Simulation summary

| compound | symmetry | case | theory | remark | result | lab value |
|---|---|---|---|---|---|---|
| cubic perovskite lithium barium fluoride | - | compare: mixture | RPBE | - | RPBE equilibrium volume 13.98 Å³/atom; formation energy computed using the RPBE functional -3.356 eV/atom | - |
| monoclinic GaDy₃Ba₆O₁₂ | No. 13 | compare: mixture | RPBE | 4f levels left out | RPBE equilibrium volume 17.99 Å³/atom; formation energy computed using the RPBE functional -2.639 eV/atom | - |
| hexagonal Os₃CeB₂ | No. 191 | compare: mixture | RPBE | - | RPBE equilibrium volume 13.77 Å³/atom; formation energy computed using the RPBE functional -0.364 eV/atom | - |
| hexagonal AlZr₂N | No. 194 | compare: mixture | RPBE | - | RPBE equilibrium volume 16.78 Å³/atom; formation energy computed using the RPBE functional -1.008 eV/atom | - |
| hexagonal In₂Ni₃Ca | No. 191 | compare: mixture | RPBE | - | RPBE equilibrium volume 18.61 Å³/atom; formation energy computed using the RPBE functional -0.204 eV/atom | - |
| tetragonal cesium perbromate (CsBrO₄) | No. 141 | compare: mixture | RPBE | - | RPBE equilibrium volume 25.20 Å³/atom; formation energy computed using the RPBE functional -0.303 eV/atom | volume 20.42 Å³/atom (diffraction) |
| rhombohedral U₂Ca₂Na₁₃P₃ | No. 166 | compare: mixture | RPBE | - | RPBE equilibrium volume 36.13 Å³/atom; formation energy computed using the RPBE functional -0.320 eV/atom; largest atomic magnetic moment calculated with the RPBE functional 1.87 μ_B | - |
| tetragonal KCaO₈ | No. 120 | compare: mixture | RPBE | - | RPBE equilibrium volume 19.45 Å³/atom; formation energy computed using the RPBE functional -0.690 eV/atom; largest atomic magnetic moment calculated with the RPBE functional 0.30 μ_B | - |
| rhombohedral SrCs₄Cl₆ | No. 167 | compare: mixture | RPBE | - | RPBE equilibrium volume 44.91 Å³/atom; formation energy computed using the RPBE functional -2.113 eV/atom | - |
| monoclinic PdSr₂Ge₂O₇ | No. 15 | compare: mixture | RPBE | - | RPBE equilibrium volume 17.09 Å³/atom; formation energy computed using the RPBE functional -1.833 eV/atom | - |
| trigonal OsLaI | No. 164 | compare: mixture | RPBE | - | RPBE equilibrium volume 37.91 Å³/atom; formation energy computed using the RPBE functional -0.819 eV/atom | - |
| orthorhombic iron borate (FeBO₃) | No. 62 | compare: structure | RPBE | - | RPBE equilibrium volume 9.79 Å³/atom; formation energy computed using the RPBE functional -1.629 eV/atom; largest atomic magnetic moment calculated with the RPBE functional 3.75 μ_B | FeBO3 (R-3c): volume 8.95 Å³/atom (diffraction) |
| YPt2Al | P63/mmc | compare: mixture | RPBE | - | RPBE equilibrium volume 19.35 Å³/atom; formation energy computed using the RPBE functional -1.168 eV/atom | - |
| FePO4 | C222 | compare: structure | RPBE | - | RPBE equilibrium volume 26.52 Å³/atom; formation energy computed using the RPBE functional -1.738 eV/atom; largest atomic magnetic moment calculated with the RPBE functional 3.64 μ_B | FePO4 (P3121): volume 13.73 Å³/atom (diffraction); FePO4 (heterosite, Pnma): formation enthalpy -299.6 kcal/mol, or -2.165 eV/atom |
| cotunnite HfO2 | Pnma | compare: structure | RPBE | - | RPBE equilibrium volume 10.45 Å³/atom; formation energy computed using the RPBE functional -3.102 eV/atom | HfO2 (P21/c): volume 11.53 Å³/atom (diffraction); HfO2 (phase not stated): formation enthalpy -1113.7 kJ/mol |
| Li4SnS4 | I-4 | compare: structure | RPBE | - | RPBE equilibrium volume 23.55 Å³/atom; formation energy computed using the RPBE functional -1.005 eV/atom | - |
| monoclinic sodium trisilicate (Na₂Si₃O₇) | No. 15 | compare: mixture | RPBE | - | RPBE equilibrium volume 10.92 Å³/atom; formation energy computed using the RPBE functional -2.312 eV/atom | - |
| TaNCl | Pmmn | compare: mixture | RPBE | - | RPBE equilibrium volume 22.01 Å³/atom; formation energy computed using the RPBE functional -1.060 eV/atom | - |
| monoclinic LuLiO₂ | No. 14 | compare: structure | RPBE | - | RPBE equilibrium volume 11.09 Å³/atom; formation energy computed using the RPBE functional -2.685 eV/atom | - |
| cubic Sc₂ZnSe₄ | No. 227 | compare: mixture | RPBE | - | RPBE equilibrium volume 25.09 Å³/atom; formation energy computed using the RPBE functional -1.354 eV/atom | - |
| Al₃Fe₂Y₃O₁₂ garnet | - | compare: mixture | RPBE | - | RPBE equilibrium volume 11.91 Å³/atom; formation energy computed using the RPBE functional -2.617 eV/atom; largest atomic magnetic moment calculated with the RPBE functional 3.88 μ_B | - |
| hexagonal Rh₃LaB₂ | No. 191 | compare: mixture | RPBE | - | RPBE equilibrium volume 14.05 Å³/atom; formation energy computed using the RPBE functional -0.656 eV/atom | volume 13.63 Å³/atom (diffraction) |